Computed values

Task: estimate the PBEsol result for cubic GaB3P4 in P-43m, #215.
Answer: density ρ 3.461 g/cm3, avg. NN distance rNN 2.044 angstrom, unit-cell parameter a 4.769 angstrom, average distance from Ga to its 4 nearest neighbors 2.214 angstrom and average distance from B to its 4 nearest neighbors 2.020 angstrom

Task: estimate the PET-OMat-S (machine-learned potential) result for the (001) surface of MnGa in P213 (4.7 Å film).
Answer: surface energy σ 1.05 J/m²

Task: estimate the PBE result for the (11-20) surface plane of rhombohedral ZrTiCS in R3m, #160 (6.7 Å film).
Answer: surface energy σ 1.95 J/m²

Q: What does PBE give for the (1 0 0) surface plane of tetragonal ZrSiO4 in I-4m2, #119 (7.5 Å film)?
A: The surface energy σ is 0.60 J/m².

Q: What does LDA give for a freestanding sheet of alpha-MoO3 in Pnma, #62 (1 layer)?
A: The E_vac − E_CBM is 7.12 eV.
Experiment gives MoO3 (Pnma) an electron affinity of 6.4 eV.

Q: What does r2SCAN give for a sheet of VSe2 in P-3m1 (2 layers) (remark: not the ground state; doubtful)?
A: The electron work function is 5.05 eV.
In experiments on VSe2 (P-3m1), the work function is 5 eV (film, 1 layer, 300 K, synchrotron photoemission).

Task: estimate the r2SCAN result for the (11-20) surface plane of trigonal ZrTiNbN3 in P3m1, #156 (9.3 Å film) (remark: doubtful: it includes the strain energy of another functional's geometry).
Answer: surface energy σ 2.52 J/m²

Task: estimate the PBEsol result for a neutral phosphorus-site vacancy in filled skutterudite LaFe4P12 (34-atom cell, from the pure elements).
Answer: defect formation energy 3.39 eV

Task: estimate the SevenNet-0 (machine-learned potential) result for a neutral oxygen-site vacancy (site 2 of 4) in monoclinic LaYNb2O8 in C2, #5 (24-atom cell, from the pure elements).
Answer: defect formation energy 5.99 eV

Q: What does PBEsol give for a (110) film of AgCuAl2 (about 8 Å thick)?
A: The theoretical energy gap is 0.00 eV.

Q: What does RPBE give for ZrSnO4 in I41/a (remark: doubtful: it includes the strain energy of another functional's geometry)?
A: The heat of formation is -2.28 eV atom⁻¹.

Q: What does PBE give for a neutral tungsten-on-titanium antisite defect in monoclinic TiW7 in P2/m, #10 (32-atom cell, Ti-rich)?
A: The defect formation energy is 0.20 eV.

Task: estimate the LDA result for the (1 0 0) surface plane of tetragonal BiCuSeO in P4/nmm, #129 (5.8 Å film).
Answer: theoretical energy gap 0.00 eV
When bulk BiCuSeO (ZrSiCuAs type, P4/nmm) is measured, the band gap is 0.82 eV.

Q: What does LDA give for a freestanding sheet of GaTe?
A: The VBM depth below vacuum is 5.28 eV.

Task: estimate the PBEsol result for Si3CGe2 in I-4m2.
Answer: average volume per atom 17.1 Å^3/atom

Q: What does r2SCAN+rVV10 give for the (0 1 0) surface plane of monoclinic PbSnTe2 in C2/m, #12 (6.9 Å film) (remark: doubtful: it includes the strain energy of another functional's geometry)?
A: The surface energy σ is 0.59 J/m².

Task: estimate the HSE06 result for the (10-11) surface plane of CaAl2Si2-type BaCd2As2 (3.5 Å film).
Answer: theoretical direct gap Eg,dir 1.553 eV
As measured, bulk BaCd2As2 (P-3m1) has a band gap of 0.73 eV (powder, photoluminescence).

Q: What does LDA give for a (10-10)-oriented film of CdTe (about 12 Å thick, with S for the outermost Te)?
A: The theoretical direct gap Eg,dir is 0.912 eV.

Q: What does PBE give for the (11-20) surface plane of trigonal CoNiAl in P3m1, #156 (6.5 Å film) (remark: doubtful: it includes the strain energy of another functional's geometry)?
A: The surface energy σ is 1.74 J/m².

Task: estimate the revPBE result for the (1 1 1) surface plane of Ag (12.0 Å film) (remark: doubtful: it includes the strain energy of another functional's geometry).
Answer: surface energy σ 0.59 J/m²
Experimentally, Ag (Fm-3m) has a mean surface energy of 1.12 J/m² (at the melting point).

Task: estimate the PBEsol result for phosphorus at the oxygen position in tetragonal ZrO2 (1 in 16).
Answer: unit cell dimension c 5.293 angstrom, average of the 2 shortest interatomic distances from the doping site 2.369 angstrom and lattice volume change on a per-atom basis 8.106 %

Q: What does HSEsol give for a sheet of MgIn2Se4 in R-3m (2 layers)?
A: The theoretical energy gap is 1.31 eV.

Task: estimate the SevenNet-0 (machine-learned potential) result for Ga4AlPN4 in Imm2.
Answer: heat of formation -0.38 eV atom⁻¹

Q: What does PBEsol give for tetragonal FeCoO2 in P4/mmm, #123 (remark: not the ground state; without LO-TO splitting)?
A: The highest phonon wavenumber at q = 0 (without LO–TO splitting) is 433 cm⁻¹.